Calculated properties

## Mn₃Fe₃GaBi (P-6m2), under uniaxial strain of -2% in the [0001] direction
PET-OMat-S (machine-learned potential) results
volume per atom: 13.5 Å^3/atom

## Ta₃S₄ (C2/m), under uniaxial strain of -2% in the [100] direction
GGA-PBE results
volume per atom: 17.4 Å^3/atom

## LuYOsAu (F-43m)
r²SCAN results
volume per atom: 20.5 Å^3/atom

## MgCdGaAl3O8 (R3m)
GGA-PBEsol results
volume per atom: 10.3 Å^3/atom

## Fe₃PtNi₄ (P4/mmm)
GGA-PBEsol results
volume per atom: 11.4 Å^3/atom

## HfZrC₂ (R-3m), +2% (0001) biaxial strain
PET-MAD-S 1.6 (machine-learned potential) results
volume per atom: 13.2 Å^3/atom

## cubic perovskite caesium magnesium fluoride, under uniaxial strain of -1.5% in the [111] direction
MACE-MPA-0 (machine-learned potential) results
volume per atom: 15.1 Å^3/atom

## HfWN₂ (P-6m2)
SevenNet-0 (machine-learned potential) results
volume per atom: 10.3 Å^3/atom

## plumbous chloride (PbCl₂) (Fm-3m)
GGA-PBE results
volume per atom: 29.3 Å^3/atom
lab value: PbCl2 (Pnma): volume 25.91 Å³/atom (diffraction)

## rock-salt NaBr (Fm-3m)
r²SCAN+rVV10 results
volume per atom: 25.2 Å^3/atom
lab value: volume 26.65 Å³/atom (305 K, diffraction)

## AsF5 (I4/m), -1.6% biaxial strain in the (001) plane
r²SCAN+D4 results
volume per atom: 12.2 Å^3/atom
lab value: unstrained AsF5 (P63/mmc): volume 15.42 Å³/atom (diffraction)

## Na₂Bi₂SO₃ (Imm2)
PBE+D3(BJ) results
volume per atom: 19.7 Å^3/atom